We ran r²SCAN on a half-Heusler ScAuSn(311) slab (half a plane of Au termination above Sc, from the bulk band edges) and found that its electron affinity is 3.2 eV.

When a random alloy of Mn0.5Ga0.5Ni in Pm-3m is calculated with r²SCAN (remark: The cell didn't keep the structure that is given, since it was strained by 7%, so its values are those of a distorted form), the energy of formation is -0.3 eV per atom.

We ran r²SCAN on monoclinic digallium trisulfide in Cc, #9 and found that its volume is 22 Å³ per atom. When Ga2S3 (Cc) is measured, the volume is 21.34 Å³/atom (294 K, diffraction).

We ran r²SCAN on a Cu2PSe4(101) slab in I-42m, #121 (Se termination above Cu) and found that its work function is 5.5 eV.